Calculated properties

| formula | symmetry | system | theory | remark | result | experiment |
|---|---|---|---|---|---|---|
| MoWN | Imma | +1.5% [100]/[001] shear strain | WC | - | density of states within about 0.2 eV of the Fermi level 0.501 states/eV per atom | - |
| PdFe$_{7}$ | Cmmm | - | PBEsol | - | density of states within about 0.2 eV of the Fermi level 0.930 states/eV per atom; spin polarisation near the Fermi level 0.59 %; largest spin moment on one atom 2.689 μB | - |
| Zn2PtGa | F-43m | - | r2SCAN | - | density of states within about 0.2 eV of the Fermi level 0.229 states/eV per atom; mean Fermi velocity 11.47 10⁵ m/s | - |
| Sr2RuSnO6 | P4/mmm | - | LAK | - | density of states within about 0.2 eV of the Fermi level 0.125 states/eV per atom; spin polarisation near the Fermi level -96.13 %; largest spin moment on one atom 1.436 μB | - |
| VHf | P$\bar{6}$m2 | - | r2SCAN | - | density of states within about 0.2 eV of the Fermi level 1.147 states/eV per atom; mean Fermi velocity 2.499 10⁵ m/s; spin polarisation near the Fermi level 45.81 %; largest spin moment on one atom 1.403 μB | - |
| Cu$_{2}$V$_{6}$CO | P4/mmm | -1.5% equibiaxial strain in (001) | PBE | - | density of states within about 0.2 eV of the Fermi level 1.007 states/eV per atom; energy relative to the unstrained cell 6.524 meV/atom; mean in-plane stress, positive in tension -6.110 GPa | - |
| ZnCu$_{6}$Mg | P4/mmm | +0.8% equibiaxial strain in (110) | PBEsol+D3(BJ) | - | density of states within about 0.2 eV of the Fermi level 0.293 states/eV per atom | - |
| hcp Mg | P63/mmc | +2% biaxial strain in the (0001) plane | RPBE | - | density of states within about 0.2 eV of the Fermi level 0.414 states/eV per atom; mean Fermi velocity 9.937 10⁵ m/s | - |
| NiCoFe | P3m1 | - | PBEsol | doubtful | density of states within about 0.2 eV of the Fermi level 1.276 states/eV per atom | - |
| NbTiHf$_{2}$N$_{4}$ | Pmmm | +2% (100) biaxial strain, out-of-plane dimension fixed | RPBE | - | density of states within about 0.2 eV of the Fermi level 0.408 states/eV per atom | - |
| LiZnSn2 | P-3m1 | - | PBE | - | density of states within about 0.2 eV of the Fermi level 0.352 states/eV per atom; mean Fermi velocity 8.850 10⁵ m/s | - |
| PtNi | R-3m | on the lattice of PtCu | optB88-vdW | - | density of states within about 0.2 eV of the Fermi level 1.575 states/eV per atom; mean Fermi velocity 3.113 10⁵ m/s; spin polarisation near the Fermi level -69.24 %; largest spin moment on one atom 0.792 μB | unstrained Ni0.5Pt0.5 (alloy, Fm-3m): ordered moment 0.28 μB (for Ni, magnetic diffuse neutron scattering) |
| InCoFe$_{2}$ | P4/mmm | - | PBE | - | density of states within about 0.2 eV of the Fermi level 0.831 states/eV per atom; mean Fermi velocity 2.331 10⁵ m/s; spin polarisation near the Fermi level -64.35 %; shear modulus (Hill average) 56.28 GPa; Young's modulus (Hill average) 149.6 GPa; elastic constant C11 180.8 GPa | - |
| MnP-type SnPd | - | - | LAK | - | density of states within about 0.2 eV of the Fermi level 0.219 states/eV per atom | - |
| CrTiP | P$\bar{6}$2m | - | rSCAN | - | density of states within about 0.2 eV of the Fermi level 0.495 states/eV per atom | - |
| CoWSi2 | P4/mmm | - | PBE | - | density of states within about 0.2 eV of the Fermi level 0.639 states/eV per atom; mean Fermi velocity 4.511 10⁵ m/s | - |